compound & symmetry & system & method & result & experiment \\
\hline
3R-AlCuO$_2$ & - & +1.5% biaxial strain in the (10-10) plane & PBEsol+DMFT & maximum long-time d-shell magnetic moment in the paramagnetic phase 0.006 Bohr magnetons; largest equal-time local magnetic moment of any d shell 0.354 Bohr magnetons & - \\
tetragonal Ga$_6$NbTi & No. 123 & on the lattice of TiNbAl6 & r²SCAN & electronic DOS in a window of about ±0.2 eV centered on the Fermi energy 0.245 states/eV per atom & - \\
cubic SnTi$_3$ & No. 221 & - & HSE & atomic volume 17.8 Å³/atom & - \\
orthorhombic PtIr$_2$Cr$_3$Zr$_6$ & No. 65 & - & PET-OMat-S (machine-learned potential) & transverse sound velocity v$_t$ of the polycrystalline aggregate 2.261 km s⁻¹; Debye temperature derived from elastic moduli 290.4 K & - \\
hexagonal Sb2Te & P-3m1 & +2% biaxial strain in the (0001) plane & HSE06+D3(BJ) & electronic DOS in a window of about ±0.2 eV centered on the Fermi energy 0.058 states/eV per atom; E(ε) − E(0) 6.510 meV atom⁻¹; average in-plane stress (σ$_{xx}$ + σ$_{yy}$)/2 (tensile > 0) 1.759 GPa & - \\
tetragonal TlCs$_4$Br$_5$ & No. 79 & - & GGA-PBEsol & cell parameter a 11.15 Å; c 7.132 Å; calculated density 4.256 g/cm³; mean nearest-neighbour distance 3.373 Å; mean nearest-neighbour (NN) distance of cesium for a coordination number of 6 3.573 Å & - \\
hexagonal PbZr$_3$ & No. 194 & - & TASK & electronic DOS in a window of about ±0.2 eV centered on the Fermi energy 0.755 states/eV per atom & - \\
α′-Ag3In & Pm-3m & - & HSEsol & softest optical mode frequency at q = 0 (negative if unstable) 99.17 cm-1 & - \\
MgCd2Zn2S5 & Imm2 & - & r²SCAN & harmonic mean of the directional hole effective masses 0.543 m_0 & - \\
hexagonal PdTaGe & No. 189 & - & GGA-PBEsol & electronic DOS in a window of about ±0.2 eV centered on the Fermi energy 0.787 states/eV per atom & - \\
Cu3Au-type InPt$_3$ & - & +0.75% uniaxial strain along [111] & HSE & atomic volume 16.1 Å³/atom & unstrained InPt3 (Pm-3m): volume 15.86 Å³/atom (diffraction) \\
rhombohedral NbBSe & No. 166 & -0.75% uniaxial strain along [1-100] & r²SCAN+D3(BJ) & c 29.70 Å; calculated density 6.789 g/cm³; mean nearest-neighbour distance 2.285 Å; shortest Nb–X distance (X in the first shell) 2.421 Å; longest Nb–neighbour distance in the first coordination sphere 2.585 Å; mean transverse strain ε$_{trans}$ 0.149 % & - \\